First-principles data

Calculations on Zr4Co4ZnAg [C2/m] with LDA (remark: doubtful: it includes the strain energy of another functional's geometry) yield an alloy formation enthalpy from the Immm parent compounds Zr2Co2Ag and Zr2Co2Zn of -6.193 meV per atom.

Calculations on VCu [P4/nmm] (under 16 GPa pressure) with r²SCAN-L yield an atomic volume of 11.7 Å^3/atom.

Calculations on rhombohedral BaTiO3 (+1.5% uniaxial strain parallel to [11-20]) with r²SCAN yield an atomic volume of 13.1 Å^3/atom. As measured, unstrained BaTiO3 (R3m) has a volume of 12.83 Å³/atom (diffraction).

Calculations on Ti6AgTe2 [P-62m] with PET-OMAD-S (machine-learned potential) yield a B0 of 122 GPa.